crystal	symmetry	system	functional	result	measured
Rh₂FeTi₃(110) surface	P4/mmm	film thickness 8.2 Å	HSE06	density of states within about 0.2 eV of the Fermi level 0.571 states/eV per atom	-
RbLaMo2O8	P4/nnc	neutral Mo vacancy, 24-atom cell	PBEsol	net spin moment of the cell 2 μB; largest spin moment on one atom 0.334 μB	-
Ag2ZnSiO4	Pc	Ru substituting for Ag (site 2 of 2), 25% Ru	PBEsol+DMFT	largest lasting moment of a d shell in the paramagnet 2.896 μB; largest instantaneous moment of a d shell 3.053 μB	-
tetragonal barium tungstate	-	-	r2SCAN0	calculated widest gap near the Fermi level 7.282 eV; calculated gap between filled and empty levels 7.282 eV	-
MgK₂H₃F(100) surface	Immm	film thickness 9.9 Å	r2SCAN	surface energy 0.40 J/m²	-
TcSrO₃	Imma	neutral Sr vacancy (V_Sr), 30-site supercell	r2SCAN	density of states within about 0.4 eV of the Fermi level 0.605 states/eV per atom	-
AsSe₂	C2	atomically thin sheet, 2 layers thick	r2SCAN+D3(BJ)	hole mass (harmonic mean over directions) 0.384 m_e	-
barium chromate	I4₁/a	-	PBEsol	volume 15.4 Å³ per atom	BaCrO4 (Pnma): volume = 15.38 Å³/atom (diffraction)
CuAg₉(110) surface	C2/m	film thickness 11.2 Å	PBEsol	surface energy 1.23 J/m²	-
HfCu₂BaSe₄(001) surface	I222	film thickness 8.5 Å	HISS	calculated smallest direct gap 3.447 eV	-
Ni₃Pd₂GeSi₃(010) surface	Amm2	film thickness 16.1 Å	HSE06	density of states within about 0.2 eV of the Fermi level 0.355 states/eV per atom	-
Al₃GaIn₄Sb₈	Cm	-	r2SCAN	formation energy -0.24 eV per atom	-